First-principles data

When Na0.5Bi0.5TiO3 (alloy, R3c) is measured, the optical gap is 3.03 eV (ceramic, direct-gap Tauc plot, UV-visible Tauc plot). sodium bismuth titanium oxide (NaBiTi2O6) (space group #12) was studied in WC, where its computed Eg equals 2.83 eV. Within DFT (PBEsol), the Mo-Pt compound MoPt3 (space group #194) (on the lattice of MoNi3) is found to have a computed Eg of 0.00 eV. Within PBE0, PbHg3SSe3 (space group #156) (-3% biaxial strain in the (0001) plane) (remark: doubtful) is found to have a computed Eg of 1.28 eV. titanium cobalt germanide (TiCo4Ge3) (space group #139) was studied in HSEsol, where its computed Eg equals 0.00 eV. Mg4MnCd3S4Te4 (space group Cm) was studied in TPSSh, where its computed Eg equals 2.11 eV. Within HSE06 hybrid DFT, W2Mo2Se3Te5 (space group #8) (at 2 GPa) is found to have a computed Eg of 1.09 eV. Fe6C3N2 (space group #166) (at 6 GPa) was studied in DFT (PBEsol), where its computed Eg equals 0.00 eV. radium iridium platinum oxide (RaIrPtO6) (space group #149) was studied in HSE06 hybrid DFT (remark: doubtful: the run may have ended in a false, metastable or unconverged electronic or spin state), where its computed Eg equals 0.00 eV. Within HISS, MgZrAu (space group P4/nmm) is found to have a computed Eg of 0.00 eV. HgGeBi2 (space group I-42d) (-1.6% uniaxial strain along [110]) was studied in mBEEF, where its computed Eg equals 0.00 eV. Within DFT (PBEsol), calcium lithium germanide (CaLiGe) (space group #194) (on the lattice of CaZnGe) is found to have a computed Eg of 0.00 eV. HfPd5Al4 (space group P4/mmm) was studied in HSE06 hybrid DFT, where its computed Eg equals 0.00 eV. the Mg-In-Ga compound MgIn2Ga (space group #119) was studied in DFT-LDA, where its computed Eg equals 0.00 eV. sodium niobium oxide (Na3NbO8) (space group #121) was studied in GW (G0W0@HSE06), where its computed Eg equals 6.40 eV. rubidium calcium lead bromide (Rb2CaPbBr6) (space group #225) was studied in HSE06 hybrid DFT, where its computed Eg equals 4.64 eV. Within DFT-LDA, the Sc-Co-Al compound Sc3Co2Al4 (space group #174) (no spin) is found to have a computed Eg of 0.00 eV. Within GW (G0W0@r²SCAN), Ga3Al5Sb7As (space group #160) is found to have a computed Eg of 0.97 eV. Within HSE06 hybrid DFT, a sheet of Hf4ZrSe10 (+0.75% biaxial strain in its plane) is found to have a computed Eg of 1.46 eV. Within r2SCAN meta-GGA, Ru4RhNi (space group P3m1) is found to have a computed Eg of 0.00 eV. scandium titanium bismuth phosphide (ScTi3Bi2P2) (space group #156) was studied in DFT-LDA, where its computed Eg equals 0.00 eV. the Y-Fe-In compound Y3FeIn5 (space group #189) was studied in PBEsol+DMFT (remark: not the ground state), where its computed Eg equals 0.00 eV. When unstrained MgSiAs2 (I-42d) is measured, the optical gap is 1.83 eV (at an unstated temperature). Within optB86b-vdW, chalcopyrite MgSiAs2 (space group #122) (-4.5% biaxial strain in the (100) plane) is found to have a computed Eg of 0.90 eV. Within r²SCAN+SOC, the Ni-Au compound NiAu (space group #221) (on the lattice of PdAu) is found to have a computed Eg of 0.00 eV. the Nb-Pd compound NbPd2 (space group #71) (+3% uniaxial strain along [100]) was studied in HSE06 hybrid DFT, where its computed Eg equals 0.00 eV.